Hg2AsCl2 (P21/c) | r²SCAN | D_calc 6.87 g/cc | signed distance to the hull of all other phases (positive above) -4 meV per atom | cohesive energy per atom 1.85 eV per atom
Ba2As (I4/mmm), (101) surface | r²SCAN+rVV10 | E_vac − EF 2.46 eV
BaBe3O4 (P-62c, No. 190) | HSE06 | theoretical bandgap 5.90 eV
stack of Pt3In on iridium on rhenium (0001) at 250 °C under a strain of +2% | RPBE harmonic vibrations | ν(C–O) of atop CO 2051 cm^-1
GaP:C ([C] = 8×10¹⁶ cm⁻³, ε = +0.5%) | VASP (PBEsol) (remark: the next with an even envelope) | ΔE to the next level 26.2 meV
Ca3Mg2Sb2Te2 (C2/c, No. 15) | r²SCAN | volume 31.2 Å^3/atom
ZnTe–MgTe alloy (5% MgTe) doped with P to 10^18 cm⁻³, grown at 500 °C, anion share 0.25 and a hydrogen partial pressure of 10^−1 bar, with a post-growth anneal at 450 °C | VASP (PBEsol) (remark: an upper limit) | decimal logarithm of the compensation charge density in cm⁻³ 12
CrB-type ThRu | r²SCAN+rVV10 | net spin moment 0.00 μB per atom
Pd/Au(111) with an interlayer of Pt (200 °C) | RPBE harmonic vibrations | atop M–CO stretch frequency 462 cm^-1
+2%-strained GaInAs2 | golden rule on k·p from HSE with spin-orbit coupling, exact exchange interpolated by composition | radiative recombination constant B 0.462 10⁻¹⁰ cm³/s
+0.6%-strained Si with Ga concentration 1×10¹³ cm⁻³ | VASP (PBEsol) (remark: the next with an even envelope) | ΔE to the next level 30.0 meV
Cu3NbTe2S2 (Cmm2, No. 35) | r²SCAN | formation energy from the elements -0.54 eV per atom
cubic perovskite cesium trichlorostannate | r²SCAN+rVV10 | net spin moment 0.00 μB per atom
MoNiAs (Pnma, No. 62) | r²SCAN | formation energy from the elements -0.17 eV per atom
Ti2Ta(001) slab (I4/mmm, No. 139) | PBE | specific surface energy 1.53 J m-2
CaLaNi4 (F-43m) | r²SCAN+rVV10 | D_calc 7.45 g/cc | signed distance to the hull of all other phases (positive above) 2 meV per atom | cohesive energy per atom 4.55 eV per atom | density of states at the Fermi level 0.94 per eV per atom
NaNb2Se4 (P-3m1) | r²SCAN | formation energy from the elements -1.11 eV per atom
Si with 1×10¹⁶ cm⁻³ Al at +0.35% strain | VASP (PBEsol) (remark: the next with an even envelope) | ΔE to the next level 23.6 meV
Eu2O2Te (I4/mmm, No. 139) | r²SCAN | volume 21.2 Å^3/atom; vs expt.: volume = 19.88 Å³/atom (diffraction)
GaSb with Be impurities at 10^18.85 cm⁻³, grown at 700 °C under conditions corresponding to 1 on a scale from anion-poor (0) to anion-rich (1) | VASP (PBEsol) | common logarithm of the number of holes per cubic centimeter 19.26 | acceptor transition level relative to the VBM 0.0100 eV | supersaturation (μ − μ_sat) -0.712 eV
Os(0001) surface under −1.5% strain at 25 °C and 100 Pa | VASP (RPBE) | lowest energy of exchange with the subsurface layer 0.00 eV | O + H activation energy Ea 1.44 eV | energy barrier for the OH + H reaction 0.91 eV | log10(time to clean [s]) 10.7
Cs3OCl (Pnma, No. 62) | HSE06 | theoretical bandgap 3.06 eV
ErOs2 (Fd-3m, No. 227) | r²SCAN | D_calc 17.25 g/cc | density of states at the Fermi level 1.01 per eV per atom
SrOsO5 (P212121) | r²SCAN+rVV10 | volume 13.1 Å^3/atom